DFT results

According to DFT (r2SCAN), MnFe2Co in Imm2 has a density of states within about 0.2 eV of the Fermi level of 0.700 states/eV per atom, a mean Fermi velocity of 3.350 10⁵ m/s, a spin polarisation near the Fermi level of -40.33 % and a largest spin moment on one atom of 3.102 μB.
According to DFT (PBEsol), the (11-20) surface of Al2CS in R3m (3.4 Å film) has an electron affinity of 3.1 eV.
At the DFT-LDA level, monoclinic ordered Sb$_2$S$_{1.5}$Te$_{1.5}$ in Cm (remark: doubtful: it includes the strain energy of another functional's geometry) shows a formation energy of -0.2 eV per atom.
At the AM05 level, orthorhombic AgBF$_4$ in Cmcm shows a volume of 14 Å³ per atom. In experiments on AgBF4 (Pnma), the volume is 12.09 Å³/atom (diffraction).
According to DFT (PBE), substitutional Hf on the Nb site (HfNb) (6-fold site) in tetragonal B$_2$Nb$_3$ in P4/mbm (1 of 18 replaced) has a lattice constant a of 6.225 Å, a lattice constant c of 3.306 Å, a mean distance from the doped site to its 6 nearest neighbours of 2.502 Å and a change in volume per atom of 0.699 %.
According to MACE-MPA-0 (machine-learned potential), monoclinic Ge$_2$O$_8$SiZr in P2/m has a volume of 10 Å³ per atom.
According to r²SCAN+rVV10+SOC, a neutral Al antisite on the Ga site (AlGa) in cubic ordered Nb$_3$Al$_{0.5}$Ga$_{0.5}$ in Pm-3 (supercell size: 32 atoms) has a density of states within about 0.4 eV of the Fermi level of 1.178 states/eV per atom.
According to DFT (PBE), tetragonal In$_4$NP$_2$Sb in P-4m2 (remark: doubtful) has a density of states within about 0.4 eV of the Fermi level of 0.135 states/eV per atom.
According to DFT-LDA, a neutral Te vacancy defect (VTe) (site 1 of 3) in trigonal ordered MoSe$_{0.5}$Te$_{1.5}$ in P3m1 (supercell size: 24 atoms) (remark: doubtful) has a net spin moment of the cell of 0.111 μB and a largest spin moment on one atom of 0.043 μB.
According to HSEsol, monoclinic GeN$_4$Si$_2$ in Cc has a calculated widest gap near the Fermi level of 4.976 eV and a calculated gap between filled and empty levels of 4.976 eV.
According to DFT (PBEsol), substitutional N on the O site (NO) in rhombohedral CoOPdS in R3m (1 of 7 replaced) has a density of states within about 0.4 eV of the Fermi level of 0.575 states/eV per atom.
At the RPBE level, the (110) surface of Mn2CdSi in P4/mmm (5.8 Å film) (remark: doubtful: it includes the strain energy of another functional's geometry) shows a surface energy of 1.1 J/m².